Computed values

Ga₂AlAsSb₂ [I4̄m2] was studied in OFR2, where its average volume per atom equals 21.4 Å3/atom. Within r2SCAN, B19 MoRh (+2.4% uniaxial deformation along [010]) is found to have an average volume per atom of 14.7 Å3/atom. Sr₃Ca₃Ga₄As₈ [C2] was studied in HSE06, where its average volume per atom equals 25.8 Å3/atom. ZrIrCoAl [F4̄3m] was studied in vdW-DF2, where its average volume per atom equals 16.2 Å3/atom. In₂AlP₂Sb [P3m1] was studied in LDA, where its average volume per atom equals 25.9 Å3/atom. Within r2SCAN+rVV10, BaPbSO₆ [P312] is found to have an average volume per atom of 14.5 Å3/atom. InGa₂AlSb₄ [I4̄] was studied in r2SCAN+SOC, where its average volume per atom equals 30.5 Å3/atom. BaMg₂AuAg [Fmm2] was studied in r2SCAN, where its average volume per atom equals 25.9 Å3/atom. Ge₄As₇N [R3] was studied in r2SCAN+rVV10, where its average volume per atom equals 19.0 Å3/atom. NaTlS₂ [P6̄m2] was studied in SCAN+rVV10, where its average volume per atom equals 26.7 Å3/atom. Within r2SCAN, BaCdGa₃ [I4̄m2] is found to have an average volume per atom of 23.7 Å3/atom. Within PBEsol, Li₂CaThTe₄ [P2/m] is found to have an average volume per atom of 28.9 Å3/atom. Within PBEsol, Cs₃KAu₂AsP [Pm] is found to have an average volume per atom of 32.9 Å3/atom. Within PET-OMat-S (machine-learned potential), YMnF₆ [Fm3̄m] is found to have an average volume per atom of 17.7 Å3/atom. Within MACE-MPA-0 (machine-learned potential), Sc₃NbO [Pm3̄m] is found to have an average volume per atom of 17.6 Å3/atom. Within HSE06+D3, ordered HfS₁.₅Se₀.₅ [Pm] ((100)-plane biaxial strain: -1.5%) is found to have an average volume per atom of 22.9 Å3/atom. Within LDA, Sr₃Si₅ [P6̄2m] is found to have an average volume per atom of 23.9 Å3/atom. Within PET-OMat-S (machine-learned potential), In2Se [Cmcm] is found to have an average volume per atom of 28.7 Å3/atom. VTiSiC₃ [P3m1] (at p = 1.5 GPa) was studied in PBEsol, where its average volume per atom equals 11.3 Å3/atom. RuAgBi2O6 [R3] was studied in AM05, where its average volume per atom equals 14.0 Å3/atom. Within PBEsol, RbLiCdSe₂ [I4̄m2] is found to have an average volume per atom of 26.1 Å3/atom. Ti2TaCu6 [P6/mmm] was studied in EAM (force field), where its average volume per atom equals 13.9 Å3/atom. Within r2SCAN, K₄Pd₂TeSe₃ [Cm] is found to have an average volume per atom of 28.6 Å3/atom. Within r2SCAN, Na₂In₄I₃Cl₃ [C2] is found to have an average volume per atom of 32.8 Å3/atom. Within HSE06, CoNiAs [P-62m] is found to have an average volume per atom of 11.6 Å3/atom. Within r2SCAN, zinc-blende ZnS [F4̄3m] (-1% uniaxial deformation along [001]) is found to have an average volume per atom of 19.5 Å3/atom. Experiment gives unstrained ZnS (F-43m) a volume of 19.78 Å³/atom (diffraction). CdZn₂SSe₂ [Cm] (+3% uniaxial deformation along [100]) was studied in PBEsol, where its average volume per atom equals 23.3 Å3/atom. IrSbTe [P2₁3] was studied in SevenNet-0 (machine-learned potential), where its average volume per atom equals 22.8 Å3/atom. Within OFR2, AuCd-type NbPt is found to have an average volume per atom of 16.0 Å3/atom. RbKCa₂As₂ [P4mm] was studied in TPSSh, where its average volume per atom equals 34.8 Å3/atom. Within PBEsol, Nb₃In [P6₃/mmc] is found to have an average volume per atom of 18.4 Å3/atom. As measured, Nb3In (Pm-3n) has a volume of 18.64 Å³/atom (diffraction). ordered Hf₀.₅Zr₀.₅O₂ [P4̄m2] (at p = 5 GPa) was studied in r2SCAN, where its average volume per atom equals 10.8 Å3/atom.